Gd2Ge2O7 (P1): calculated and measured properties

Volume. Calculations give 13.02 Å³/atom with r²SCAN. Measurements give 13.02 Å³/atom (diffraction).